Simulation summary

GeBiSbTe4, sheet, -0.5% biaxial strain in its plane / GGA-PBEsol (remark: doubtful) / ionization potential (IP): 5.09 eV
TiVO4 (space group No. 113), (100) in-plane biaxial strain of +3% / GGA-PBEsol / total magnetic moment per atom: 0.17 μ_B/atom
2H-AlN / GW (G0W0 from PBE) / calculated band gap E_g: 5.79 eV; vs measured: band gap = 6.2 eV (adamantine, 300 K)
ordered Zr0.5Ti0.5Cu (space group No. 38) / EAM (force field) (remark: doubtful: it relaxed to a cell whose proportions differ from the given one's by over 8%) / wavenumber of the lowest-lying optical phonon at the Brillouin zone centre (negative if imaginary): 61.16 cm⁻¹
Fe2MnNi (space group No. 166) / SevenNet-0 (machine-learned potential) / compression modulus: 173 GPa
Pb3C2Ge (space group No. 36) / GGA-PBEsol / N(E) within ~0.4 eV of E_F: 0.364 states/eV per atom
W2MoReS8 (space group No. 187) / r2SCAN+D3(BJ) / atomic volume: 17.9 Å³ per atom
zinc-blende MgO / GGA-PBE / G_H: 47.17 GPa / E_Hill: 124.5 GPa / elastic stiffness c11: 143.3 GPa / elastic stiffness c12: 101.4 GPa / elastic stiffness c44: 80.50 GPa; vs measured: MgO (Fm-3m): Young's modulus = 303.4 GPa (ceramic); MgO (rock salt, Fm-3m): shear modulus = 130.3 GPa (single crystal, 300 K, Brillouin light scattering with XRD)
Si2CSn (space group No. 160) / rev-vdW-DF2 / atomic volume: 17.1 Å³ per atom
Lu2ScAlO6 (space group No. 123) / GGA-PBEsol (remark: doubtful) / harmonic mean of the directional hole effective masses: 0.663 m0
PbHgSeTe (space group R3m) / HSE / calculated band gap E_g: 0.00 eV
Cd4Hg2SSe5 (space group P3m1) / DFT-LDA / atomic volume: 26.8 Å³ per atom
ordered Hf0.25Zr0.75N (space group No. 65) / GGA-PBEsol / enthalpy of formation: -1.98 eV per atom
LiCo6P4 (space group P-6m2) / GGA-PBE / lattice constant a: 6.533 angstrom / c: 3.331 angstrom
ordered Mo0.5W0.5S2 (space group No. 12), (100) in-plane biaxial strain of -1% / PBE+D3(BJ) / atomic volume: 17.1 Å³ per atom
Cd2Zn2S3Se (space group No. 156) / GGA-PBEsol / harmonic mean of the directional hole effective masses: 0.318 m0 / G_H: 22.58 GPa / E_Hill: 60.70 GPa / elastic stiffness c11: 94.59 GPa / elastic stiffness c12: 50.76 GPa
Au3AgCu4Sn4 (space group Amm2) / GGA-PBE (remark: doubtful: it includes the strain energy of another functional's geometry) / enthalpy of formation: -0.04 eV per atom
GeSSe (space group P3m1) / PBE+D3(BJ) / atomic volume: 20.8 Å³ per atom
Na3SbO3 (space group I-43m), at 3 GPa / MACE-MPA-0 (machine-learned potential) / atomic volume: 14.9 Å³ per atom
Ba2CaTi3O9 (space group No. 123) / DFT-LDA / conduction-band effective mass: 0.56 m0
ordered ScI1.5Br1.5 (space group No. 146) / SevenNet-0+D3(BJ) (machine-learned potential) (remark: without LO-TO splitting) / ω_max(Γ): 228 cm⁻¹
SnO, sheet, +2% uniaxial strain along a shortest lattice vector / GGA-PBEsol / mean NN distance: 2.217 angstrom / geometric thickness (center to center of the outermost atoms): 2.356 angstrom / smallest first-neighbour distance of oxygen: 2.217 angstrom / longest center-to-vertex distance in the O coordination polyhedron: 2.237 angstrom / in-plane strain perpendicular to the loading direction: -2.166 %
ordered Sc0.5In0.5N (space group No. 156) / PET-MAD-S 1.6 (machine-learned potential) / wavenumber of the lowest-lying optical phonon at the Brillouin zone centre (negative if imaginary): 129.3 cm⁻¹
Ru2IrAg (space group No. 12) / SevenNet-l3i5 (machine-learned potential) / compression modulus: 220 GPa